Calculated properties

LC-ωPBE run on Ce₂O₃ [P3̄m1], based on the r²SCAN + U crystal structure finished: computed band gap = 8.56 eV [experiment: band gap 2.4 eV]
PBE0, Reuss's bound, as under hydrostatic pressure run on portlandite (CaO₂H₂) finished: bulk modulus = 22 GPa [experiment: bulk modulus 33 GPa]
PBE run on cubic spinel Ga₂ZnO₄ (remark: the highest polar mode's) finished: TO phonon at Γ = 516 cm⁻¹
r2SCAN+D4 run on pyrite-type OsSe₂ finished: formation energy = -0.30 eV per atom [experiment: formation enthalpy -120.1 kJ/mol (cubic, 298 K)]
vdW-DF-cx run on AlB2-type TaB2 [P6/mmm] finished: lattice constant a = 3.095 Å, lattice constant c = 3.301 Å [experiment: a = 3.078 Å (hexagonal)]
B3LYP run on orthorhombic BaI₂ [Pnma] finished: volume = 47.5 Å³ per atom [experiment: volume 42.18 Å³/atom (diffraction)]
vdW-DF2 run on chalcopyrite AlCuS₂ finished: bulk modulus = 66 GPa [experiment: bulk modulus 94 GPa (chalcopyrite)]
HSE06 run on ilmenite-type TiNiO₃ (remark: in its own antiferromagnetic order) finished: net magnetic moment = 0.00 μB per atom [experiment: saturation moment per atom 0.446 μB (in a saturating field, 1.5 K, pulsed-field magnetisation)]
PBE0 run on AsI₃ [R3̄] finished: volume = 48.4 Å³ per atom [experiment: volume 40.19 Å³/atom (diffraction)]
PBE run on alpha-Al2O3 [R-3c] finished: formation energy = -2.98 eV per atom [experiment: formation enthalpy -1675.7 kJ/mol (corundum, single crystal, 298.15 K, combustion calorimetry)]
B3LYP run on Sc5Ge3 [P63/mcm] finished: volume = 20.5 Å³ per atom
PBE0 run on PdI₂O₆ [Pbca], after r2SCAN+rVV10 structural relaxation finished: computed band gap = 3.62 eV